Within PBEsol, Pb4CdS4Se [R3m] is found to have a theoretical smallest valence-to-conduction band gap at the same k-point of 0.352 eV. YTiB4 [P6/mmm, #191] was studied in r2SCAN, where its electronic DOS in a window of about ±0.2 eV centered on the Fermi energy equals 0.246 states/eV per atom, its Drude plasma energy ħω_p averaged over directions equals 5.390 eV, its ab-plane unscreened plasma frequency equals 5.683 eV, its Drude plasma energy ħω_p along the c axis equals 4.750 eV, its direction-averaged ρλ equals 11.56 10⁻¹⁶ Ω m² and its in-plane ρλ product equals 10.47 10⁻¹⁶ Ω m². Within r2SCAN, Mg5SSe4 [Immm, #71] is found to have a unit-cell edge length a of 3.824 angstrom, a cell parameter along the b axis of 5.414 angstrom, a cell parameter along the c axis of 19.14 angstrom, a ρ_calc of 3.935 g/cc and a mean nearest-neighbour distance of 2.680 angstrom. Within r²SCAN+rVV10, ZrWMo [I4mm, #107] is found to have an atomic volume of 17.5 Å³/atom. Within r²SCAN+SOC, SrInAlGe2 [P3m1, #156] is found to have a heat of formation of -0.42 eV per atom. Within PBEsol, Y3AgZn2 [P4/mmm, #123] (remark: without LO-TO splitting) is found to have a top zone-centre optical mode of 151 cm⁻¹. Within PET-MAD-S 1.6 (machine-learned potential), MgCu2SiSeTe3 [Cm, #8] ((001) biaxial strain, ε = +0.75%) (remark: without LO-TO splitting) is found to have a top zone-centre optical mode of 364 cm⁻¹. Within PBEsol, Hf3NbNi2 [Fmm2, #42] is found to have an electronic DOS in a window of about ±0.2 eV centered on the Fermi energy of 0.920 states/eV per atom, a Voigt–Reuss–Hill shear modulus of 38.36 GPa, an aggregate Young's modulus Y (VRH) of 106.5 GPa, an isotropic Poisson ratio (VRH) of 0.388, a longitudinal sound velocity vl (polycrystalline) of 4.108 km s⁻¹ and a polycrystalline shear wave velocity of 1.760 km s⁻¹. Sc2SiGeSe6 [R3, #146] was studied in rVV10, where its heat of formation equals -0.98 eV per atom. Within LDA, HfZrS3Se [Pm] is found to have a reciprocal of the direction-averaged inverse hole effective mass of 0.504 m_e, a Voigt–Reuss–Hill shear modulus of 30.90 GPa, an aggregate Young's modulus Y (VRH) of 74.95 GPa and an isotropic Poisson ratio (VRH) of 0.213. Within TM, Al4P3N [Pm-3m, #221] (remark: doubtful: the cell and its end members may not have kept one structure) is found to have a mixing energy relative to AlN and AlP in the Fm-3m structure of 381.0 meV atom⁻¹. Ca2RuGaN [P4/mmm, #123] was studied in HSE06, where its heat of formation equals -0.47 eV per atom. Within r2SCAN, PtNi [R-3m] (+1% biaxial strain in the (11-20) plane) is found to have a lowest zone-center optical phonon frequency (negative if imaginary) of 123.8 cm⁻¹. Ba2GaTaO6 [Fm-3m, #225] was studied in PBEsol (remark: doubtful), where its me* equals 1.14 m_e. Li2PtO3 [C2/m] (+2.25% uniaxial strain along [100], other dimensions held) was studied in PBEsol (remark: without LO-TO splitting), where its top zone-centre optical mode equals 586 cm⁻¹. Within N12, MoGeP [P4/nmm, #129] is found to have an electronic DOS in a window of about ±0.2 eV centered on the Fermi energy of 0.746 states/eV per atom. Within LAK, Nb2WAu2 [I4/mmm, #139] is found to have an electronic DOS in a window of about ±0.2 eV centered on the Fermi energy of 0.542 states/eV per atom. Within PET-OMat-S (machine-learned potential), TaNi2 [Cmmm, #65] is found to have an atomic volume of 13.1 Å³/atom. In the lab, TaNi2 (I4/mmm) shows a volume of 13.11 Å³/atom (diffraction). AlIn3P2AsSb [P1] was studied in HSE06, where its theoretical smallest valence-to-conduction band gap at the same k-point equals 1.201 eV. Within r2SCAN, Cd2MnS3 [P6_3mc, #186] ((11-20) biaxial strain, ε = +2%) (remark: not the ground state) is found to have a total magnetic moment per atom of 0.83 Bohr magnetons per atom. Within PBEsol, AcHgO6I [P312] (+3% biaxial strain in the (10-10) plane) (remark: without LO-TO splitting) is found to have a top zone-centre optical mode of 672 cm⁻¹. K2HgSnSe4 [I-42m] was studied in PBEsol, where its lowest zone-center optical phonon frequency (negative if imaginary) equals 37.11 cm⁻¹. rhombohedral perovskite LaCuO3 was studied in r2SCAN, where its atomic volume equals 11.4 Å³/atom. As measured, it has a volume of 11.54 Å³/atom (diffraction). Within SG4, W3SiGe5 [C2, #5] is found to have a lowest zone-center optical phonon frequency (negative if imaginary) of 114.1 cm⁻¹. Sc5YN6 [P2/m, #10] was studied in r2SCAN, where its reciprocal of the direction-averaged inverse hole effective mass equals 0.350 m_e, its Voigt–Reuss–Hill shear modulus equals 156.1 GPa, its aggregate Young's modulus Y (VRH) equals 372.3 GPa, its isotropic Poisson ratio (VRH) equals 0.193 and its longitudinal sound velocity vl (polycrystalline) equals 9.459 km s⁻¹. Within WC, LaIrCo2 [C2/m] is found to have an electronic DOS in a window of about ±0.2 eV centered on the Fermi energy of 1.110 states/eV per atom, a Fermi-surface average of vF of 2.161 10⁵ m/s, a spin polarization around the Fermi energy of -60.16 % and a largest atomic spin magnetic moment of 0.961 μ_B. Within HSE06+D3(BJ), Pt2SeS3 [P-3m1, #164] is found to have a theoretical electronic band gap of 0.87 eV. Within PBEsol, Li2GaVO4 [I-4] is found to have a lowest zone-center optical phonon frequency (negative if imaginary) of 185.8 cm⁻¹. Within HSE06, LiCaRuGa3 [R3m, #160] ((0001) plane strained biaxially by +1.5%, remaining dimensions unchanged) (remark: without LO-TO splitting) is found to have a top zone-centre optical mode of 358 cm⁻¹. ScInN2 [C2/m, #12] (+2.4% [001] uniaxial strain) was studied in PBEsol, where its ΔE vs. the undeformed cell equals 5.384 meV atom⁻¹ and its axial stress under uniaxial loading (tensile positive) equals 6.131 GPa. Nb2MnRu [Fm-3m] was studied in PET-OMat-S (machine-learned potential), where its lowest zone-center optical phonon frequency (negative if imaginary) equals 188.9 cm⁻¹. Sc2CuAl3 [Cm, #8] was studied in HSE06, where its Debye temperature from elastic constants equals 524.9 K.